Computed values

- HgGa4As4Se [R3m], +1.2% uniaxial strain along [1-100]: DFT-PBEsol energy difference ΔE with respect to the unstrained lattice 0.896 meV atom⁻¹, longitudinal stress in uniaxial tension (+) or compression (−) 1.086 GPa
- CV₂ [No. 164], biaxial ε∥ = +2%, (112̄0) plane: DFT (LDA) DOS within ~0.2 eV of EF 0.553 states/eV per atom, mean Fermi velocity ⟨vF⟩ 2.022 10⁵ m/s, energy difference ΔE with respect to the unstrained lattice 12.96 meV atom⁻¹, average in-plane normal stress (+ tensile, − compressive) 9.803 GPa
- InCu₂Gd₂ [No. 127]: DFT-r2SCAN theoretical bandgap energy 0.00 eV
- Cu₅Au [No. 59]: DFT-r2SCAN average volume per atom 12.6 Å3/atom
- AlCoU [No. 189], biaxial ε∥ = +1.5%, (0001) plane: DFT-PBEsol (remark: doubtful) net magnetization 0.34 μ_B/atom
- AlB2-type tantalum diboride [No. 191]: PET-OMat-S (machine-learned potential) average volume per atom 9.2 Å3/atom; vs experiment: volume 8.90 Å³/atom (diffraction)
- MnCo2PdNi4 [P-4m2]: SevenNet-l3i5 (machine-learned potential) ΔEf 0.02 eV per atom
- W₃Ti₂Ta₃ [No. 71], +1.6% [001] uniaxial strain: DFT-PBEsol average volume per atom 16.6 Å3/atom